Calculated properties

1. CsAgPbF6 (P312): SevenNet-0 (machine-learned potential) elastic constant C44 6.64 GPa, Poisson's ratio (Hill average) 0.346
2. Pt4Fe (I4/m): MEAM (force field) elastic constant C44 93.75 GPa, Poisson's ratio (Hill average) 0.379, longitudinal speed of sound in a polycrystal 4.343 km/s, transverse speed of sound in a polycrystal 1.917 km/s, elastic Debye temperature 264.7 K
3. HfNb2Si2 (P4/mbm): PET-OMat-S (machine-learned potential) elastic constant C44 104.1 GPa, Poisson's ratio (Hill average) 0.257, longitudinal speed of sound in a polycrystal 6.036 km/s, transverse speed of sound in a polycrystal 3.452 km/s, elastic Debye temperature 447.6 K
4. Ga2SiS (I-42d): r²SCAN elastic constant C44 50.46 GPa, Poisson's ratio (Hill average) 0.253, longitudinal speed of sound in a polycrystal 5.620 km/s, transverse speed of sound in a polycrystal 3.233 km/s, elastic Debye temperature 384.5 K
5. Ti3AsSe3 (P63/m): PET-OMat-S (machine-learned potential) elastic constant C44 55.51 GPa, Poisson's ratio (Hill average) 0.220, longitudinal speed of sound in a polycrystal 4.784 km/s, transverse speed of sound in a polycrystal 2.865 km/s, elastic Debye temperature 336.9 K
6. NiRh2Ru7 (P3m1): PET-OMat-S (machine-learned potential) elastic constant C44 113.6 GPa, Poisson's ratio (Hill average) 0.277
7. CuMoTiHf (P4mm): MACE-MPA-0 (machine-learned potential) elastic constant C44 43.85 GPa, Poisson's ratio (Hill average) 0.324, longitudinal speed of sound in a polycrystal 4.485 km/s, transverse speed of sound in a polycrystal 2.288 km/s, elastic Debye temperature 299.5 K
8. BiGaNi2Hf2 (I-42d): SevenNet-l3i5 (machine-learned potential) elastic constant C44 27.51 GPa, Poisson's ratio (Hill average) 0.373, longitudinal speed of sound in a polycrystal 4.018 km/s, transverse speed of sound in a polycrystal 1.808 km/s, elastic Debye temperature 227.8 K
9. ordered Mg0.8Zn0.2Ag (P4/mmm): PET-OMat-S (machine-learned potential) elastic constant C44 47.81 GPa, Poisson's ratio (Hill average) 0.319, longitudinal speed of sound in a polycrystal 3.978 km/s, transverse speed of sound in a polycrystal 2.051 km/s, elastic Debye temperature 260.8 K
10. Pb4SnSe4Te (R-3m): GGA-PBEsol elastic constant C44 47.69 GPa, Poisson's ratio (Hill average) 0.263, longitudinal speed of sound in a polycrystal 3.369 km/s, transverse speed of sound in a polycrystal 1.911 km/s, elastic Debye temperature 206.1 K; vs experimental value: Pb0.8Sn0.2Se0.8Te0.2 (alloy, Fm-3m): Debye temperature 189.3 K (from elastic constants, from measured sound speeds)
11. Mg2Ge3O8 (P6_3mc): rigid-ion Morse (force field) elastic constant C44 36.39 GPa, Poisson's ratio (Hill average) 0.323
12. VScB4 (P6/mmm): PET-OMAD-S (machine-learned potential) elastic constant C44 216.4 GPa, Poisson's ratio (Hill average) 0.125, longitudinal speed of sound in a polycrystal 10.62 km/s, transverse speed of sound in a polycrystal 6.953 km/s, elastic Debye temperature 1106 K
13. ordered TaW0.5Mo0.5 (P4mm): PET-OMAD-S (machine-learned potential) elastic constant C44 69.08 GPa, Poisson's ratio (Hill average) 0.352, longitudinal speed of sound in a polycrystal 4.439 km/s, transverse speed of sound in a polycrystal 2.119 km/s, elastic Debye temperature 278.6 K
14. Cu2NiCo (P3m1): EAM (force field) elastic constant C44 45.14 GPa, Poisson's ratio (Hill average) 0.314
15. Bi4Y5Se (I4/m): SevenNet-l3i5 (machine-learned potential) elastic constant C44 11.90 GPa, Poisson's ratio (Hill average) 0.300, longitudinal speed of sound in a polycrystal 3.296 km/s, transverse speed of sound in a polycrystal 1.763 km/s, elastic Debye temperature 187.8 K
16. CuK2Rb3As2 (R-3m): PET-OMat-S (machine-learned potential) elastic constant C44 9.48 GPa, highest zone-centre vibration of the computed cell 241.1 cm⁻¹, Poisson's ratio (Hill average) 0.240, longitudinal speed of sound in a polycrystal 2.997 km/s, transverse speed of sound in a polycrystal 1.753 km/s, elastic Debye temperature 178.5 K
17. MgSrO2 (P3_121): SevenNet-0 (machine-learned potential) elastic constant C44 36.46 GPa, highest zone-centre vibration of the computed cell 610.7 cm⁻¹, Poisson's ratio (Hill average) 0.306, longitudinal speed of sound in a polycrystal 5.908 km/s, transverse speed of sound in a polycrystal 3.125 km/s, elastic Debye temperature 414.2 K
18. KICl2 (P6_3/mmc): GGA-PBEsol elastic constant C44 -0.24 GPa
19. GaPd3Ca2 (R-3m): PET-MAD-S 1.6 (machine-learned potential) elastic constant C44 24.20 GPa, Poisson's ratio (Hill average) 0.312
20. ordered Zr0.75Ti0.25As (P3m1): MACE-MPA-0 (machine-learned potential) elastic constant C44 113.2 GPa, Poisson's ratio (Hill average) 0.222, longitudinal speed of sound in a polycrystal 5.812 km/s, transverse speed of sound in a polycrystal 3.474 km/s, elastic Debye temperature 423.4 K
21. AgPt2Se3 (P-3m1): SOGGA elastic constant C44 24.09 GPa, Poisson's ratio (Hill average) 0.351, longitudinal speed of sound in a polycrystal 3.180 km/s, transverse speed of sound in a polycrystal 1.522 km/s, elastic Debye temperature 189.2 K
22. Al5Co4Fe (P4/mmm): SevenNet-0 (machine-learned potential) elastic constant C44 112.3 GPa, Poisson's ratio (Hill average) 0.310, longitudinal speed of sound in a polycrystal 6.991 km/s, transverse speed of sound in a polycrystal 3.665 km/s, elastic Debye temperature 538.4 K
23. Co3Rh2 (I4/mmm): SevenNet-0 (machine-learned potential) elastic constant C44 106.4 GPa, Poisson's ratio (Hill average) 0.369, longitudinal speed of sound in a polycrystal 5.574 km/s, transverse speed of sound in a polycrystal 2.542 km/s, elastic Debye temperature 370.7 K
24. ordered PdIn0.75Al0.25 (P4/mmm): SevenNet-0 (machine-learned potential) elastic constant C44 31.44 GPa, Poisson's ratio (Hill average) 0.431, longitudinal speed of sound in a polycrystal 4.047 km/s, transverse speed of sound in a polycrystal 1.406 km/s, elastic Debye temperature 184.4 K
25. Ti2TaNbC4 (P4mm): MACE-MPA-0 (machine-learned potential) elastic constant C44 178.4 GPa, Poisson's ratio (Hill average) 0.225, longitudinal speed of sound in a polycrystal 8.499 km/s, transverse speed of sound in a polycrystal 5.061 km/s, elastic Debye temperature 755.5 K
26. AlZn2MgCa (I-4m2): SevenNet-l3i5 (machine-learned potential) elastic constant C44 22.62 GPa, Poisson's ratio (Hill average) 0.331
27. In2ZnLa3 (P-3m1): MACE-MPA-0 (machine-learned potential) elastic constant C44 16.39 GPa, Poisson's ratio (Hill average) 0.327, longitudinal speed of sound in a polycrystal 3.278 km/s, transverse speed of sound in a polycrystal 1.662 km/s, elastic Debye temperature 179.2 K
28. YSr2S3 (P-3m1): SevenNet-0 (machine-learned potential) elastic constant C44 39.39 GPa, Poisson's ratio (Hill average) 0.265, longitudinal speed of sound in a polycrystal 4.859 km/s, transverse speed of sound in a polycrystal 2.747 km/s, elastic Debye temperature 310.0 K
29. SrAu4ZnIn (I-4m2): PET-OMAD-S (machine-learned potential) elastic constant C44 18.18 GPa, Poisson's ratio (Hill average) 0.385, longitudinal speed of sound in a polycrystal 3.108 km/s, transverse speed of sound in a polycrystal 1.345 km/s, elastic Debye temperature 167.7 K
30. AlRhIrTi (Imm2): MACE-MPA-0 (machine-learned potential) elastic constant C44 107.9 GPa, Poisson's ratio (Hill average) 0.322, longitudinal speed of sound in a polycrystal 5.814 km/s, transverse speed of sound in a polycrystal 2.981 km/s, elastic Debye temperature 408.3 K
31. Au5Y4La (P4/mmm): PET-OMat-S (machine-learned potential) elastic constant C44 25.05 GPa, Poisson's ratio (Hill average) 0.355, longitudinal speed of sound in a polycrystal 3.313 km/s, transverse speed of sound in a polycrystal 1.570 km/s, elastic Debye temperature 182.1 K
32. Sc2SbSe (P-6m2): PET-OMat-S (machine-learned potential) elastic constant C44 56.46 GPa, Poisson's ratio (Hill average) 0.268, longitudinal speed of sound in a polycrystal 4.896 km/s, transverse speed of sound in a polycrystal 2.757 km/s, elastic Debye temperature 318.4 K